Simulation summary

Q: What does r2SCAN give for ordered InBr0.8I0.2 (C2/m, no. 12)?
A: The calculated smallest direct gap is 1.476 eV.

Task: estimate the PBEsol+DMFT result for Mn2Fe2PtNi3 (C2/m, no. 12).
Answer: largest lasting moment of a d shell in the paramagnet 3.203 μB and largest instantaneous moment of a d shell 3.443 μB

Q: What does r2SCAN give for CoNiCu3Al5 (Cm, no. 8)?
A: The formation energy is -0.34 eV/atom.

Q: What does r2SCAN give for CoAg2Cu2Al5 (Cm, no. 8)?
A: The volume is 14.8 Å³/atom.

Task: estimate the r2SCAN result for Y3P2Bi (P-3m1, no. 164) (pressure: 4 GPa).
Answer: lattice constant a 4.051 Å, lattice constant c 20.51 Å, density 6.125 g/cm³, mean distance to the nearest neighbour 2.847 Å, shortest distance from P to its first shell of neighbours 2.785 Å and longest distance from P to its first shell of neighbours 2.845 Å

Task: estimate the PBEsol result for ScHfIrCo (F-43m) (-2% biaxial strain in the (110) plane).
Answer: density 12.66 g/cm³, mean distance to the nearest neighbour 2.686 Å, shortest distance from Co to its first shell of neighbours 2.683 Å, longest distance from Co to its first shell of neighbours 2.767 Å and strain normal to the (110) plane 1.935 %

Q: What does PBEsol give for Zr4C2NO (R-3m, no. 166)?
A: The calculated band gap is 0.00 eV.

Task: estimate the PBEsol result for MgY2Ni4Sn3 (P-4m2, no. 115).
Answer: volume 18.5 Å³/atom

Q: What does PET-MAD-S 1.6 (machine-learned potential) give for Sr3Mg2Ag2Bi4 (P-3m1)?
A: The volume is 31.3 Å³/atom.

Task: estimate the PET-OMat-S (machine-learned potential) result for Cu3SbSe4 (Pmm2, no. 25).
Answer: volume 23.4 Å³/atom
In experiments on Cu3SbSe4 (I-42m), the volume is 22.59 Å³/atom (diffraction).

Task: estimate the HSE06+D3 result for CS14 (R-3m, no. 166).
Answer: onset of strong absorption (10 per μm) 3.869 eV, reflectance at 589 nm 12.93 %, refractive index at 589 nm 2.123, extinction coefficient at 589 nm 0.000, refractive index at 193 nm 1.417 and extinction coefficient at 193 nm 0.896

Q: What does r2SCAN+rVV10 give for Sn3Sb6Te11Se (Cm, no. 8)?
A: The volume is 32.2 Å³/atom.

Task: estimate the r2SCAN-L result for carbon disulfide (Cmce, no. 64) (pressure: 2 GPa) (remark: doubtful).
Answer: mean electron effective mass 0.89 m_e

Q: What does mBEEF give for Co2PdSiO4 (Fmm2, no. 42) (-3% (001) biaxial strain)?
A: The net magnetic moment is 0.75 μB/atom.

Task: estimate the HSE06 result for ZrTi2Pt3Si3 (P3m1, no. 156) (-2% (0001) biaxial strain).
Answer: lattice constant a 4.104 Å, lattice constant c 10.46 Å, density 9.323 g/cm³, mean distance to the nearest neighbour 2.521 Å, shortest distance from Ti to its first shell of neighbours 2.500 Å and longest distance from Ti to its first shell of neighbours 2.529 Å

Q: What does MS-PBEl give for CaPtGa6 (P4/mmm, no. 123)?
A: The volume is 19.0 Å³/atom.